Calculated properties

Li2AgPSe2S2 in Fmm2, No. 42
functional: SevenNet-0 (machine-learned potential)
bulk modulus: 27 GPa

ReIr3 in P63/mmc
functional: HSE06
remark: doubtful
density of states within about 0.2 eV of the Fermi level: 0.789 states/eV per atom

Fe2CoIr6 in P-31m, No. 162, biaxially strained by +4.5% in the (0001) plane
functional: PBEsol
lowest optical phonon at the zone centre (negative if imaginary): 48.87 cm⁻¹

VTi3C2N2 in P4/mmm
functional: SevenNet-0 (machine-learned potential)
volume: 9.6 Å³ per atom

Li2TeS3 in Cc
functional: r2SCAN
remark: doubtful: it relaxed to a cell whose proportions differ from the given one's by over 8%
static dielectric constant: 10.7

Zr2Co2Ag in Immm, No. 71, biaxially strained by +0.75% in the (001) plane
functional: PET-OMat-S (machine-learned potential)
volume: 16.7 Å³ per atom

Zr3Ag2AuAl3 in P-62m, No. 189, in the unit cell of Zr3Rh2AuAl3
functional: SCAN
density of states within about 0.2 eV of the Fermi level: 0.545 states/eV per atom

LiMgPtSn in F-43m
functional: OFR2
volume: 16.4 Å³ per atom
experimental value: volume = 16.36 Å³/atom (diffraction)

Cs2MgIBr3 in Immm
functional: HISS
computed band gap: 4.86 eV

RuRhGa2 in P4/mmm, on the lattice of RuRhAl2
functional: r2SCAN
density of states within about 0.2 eV of the Fermi level: 0.286 states/eV per atom
mean Fermi velocity: 7.407 10⁵ m/s

TiCu5 in Cmmm
functional: PBEsol
formation energy: 0.01 eV per atom

HfSi in Cmcm, No. 63
functional: RPA@r2SCAN
formation energy: -0.74 eV per atom
experimental value: HfSi (Pnma): formation enthalpy = -142 kJ/mol (298 K)

TaV3Rh4 in I4/mmm, No. 139
functional: PET-OMat-S (machine-learned potential)
bulk modulus: 213 GPa

Lu2O2S in P6_3/mmc, No. 194
functional: TASK
computed band gap: 4.46 eV
experimental value: Lu2O2S (P-3m1): band gap = 4.48 eV (powder, diffuse reflectance)

Ta3C2 in P-3m1, No. 164
functional: r2SCAN
resistivity times mean free path, ρλ (along c): 14.25 10⁻¹⁶ Ω m²

NbMoV4 in I-4m2, No. 119
functional: r2SCAN
density of states within about 0.4 eV of the Fermi level: 0.772 states/eV per atom
highest zone-centre vibration of the computed cell: 406.1 cm⁻¹
energy of mixing from NbV2 and MoV2 in the Fd-3m structure: -32.91 meV/atom

ordered Sn0.25Si0.75 in Cmcm, No. 63, biaxially strained by -0.75% in the (100) plane
functional: AM05
density of states within about 0.2 eV of the Fermi level: 0.194 states/eV per atom
mean in-plane stress, positive in tension: -0.857 GPa

ε-FeSi-type NiSi, biaxially strained by -3% in the (001) plane
functional: MACE-MPA-0 (machine-learned potential)
lowest optical phonon at the zone centre (negative if imaginary): 131.2 cm⁻¹

HfScZn2 in Fm-3m, on the lattice of HfTiZn2
functional: r2SCAN
mean distance to the nearest neighbour: 2.776 Å
mean distance from the Sc site to its 8 nearest neighbours: 2.776 Å

AlGa3S2Te4 in P1, No. 1
functional: optB88-vdW
hole mass (harmonic mean over directions): 0.440 m_e

Sr2PtAu3 in R-3m
functional: PBEsol
computed band gap: 0.00 eV

LiLaYC3O9F in P3m1, No. 156
functional: PBEsol
elastic Debye temperature: 467.3 K

Ta2NbV3AsP5 in Cm, No. 8
functional: r2SCAN
formation energy: -0.89 eV per atom

TiPdGe in P-62m, No. 189, biaxially strained by +1.2% in the (0001) plane
functional: PBEsol
lowest optical phonon at the zone centre (negative if imaginary): 83.88 cm⁻¹